Task: estimate the rev-vdW-DF2 result for TiZrSe4 (P-3m1).
Answer: volume 23.6 Å³/atom
When TiZrSe4 (P2/m) is measured, the volume is 23.13 Å³/atom (diffraction).

Task: estimate the HSE06 result for PtCu2 (I4/mmm).
Answer: volume 13.0 Å³/atom

Q: What does CAM-B3LYP give for Li$_5$O$_5$V (C2/m, #12)?
A: The volume is 8.6 Å³/atom.

Task: estimate the MACE-MPA-0 (machine-learned potential) result for O$_8$V$_2$Zn$_3$ (P-1, #2) (under 15 GPa pressure).
Answer: volume 10.5 Å³/atom

Q: What does PET-OMAD-S (machine-learned potential) give for AlB2-type B$_2$Hf (P6/mmm, #191)?
A: The volume is 9.8 Å³/atom.
Experimentally, it has a volume of 9.90 Å³/atom (diffraction).

Task: estimate the r2SCAN result for BaZrSb2O8 (P-3m1).
Answer: volume 18.0 Å³/atom

Task: estimate the r2SCAN result for La3Y3Zn3AlGa2 (Imm2).
Answer: volume 25.0 Å³/atom

Q: What does r2SCAN give for Cl$_5$CoFSn (P1, #1)?
A: The volume is 21.5 Å³/atom.

Task: estimate the vdW-DF2 result for K$_2$Te$_2$Zn (Ibam, #72).
Answer: volume 38.6 Å³/atom

Task: estimate the PBEsol result for ordered CdSiP$_{0.5}$Sb$_{0.5}$As (C2, #5) (-1% strain applied along the [010] axis).
Answer: volume 24.2 Å³/atom

Task: estimate the r²SCAN-L result for AuGa$_6$La (P4/mmm, #123) (under biaxial strain of -2% in the (100) plane).
Answer: volume 19.5 Å³/atom

Task: estimate the PBEsol result for Ni$_3$Pb (P6$_3$/mmc, #194).
Answer: volume 13.2 Å³/atom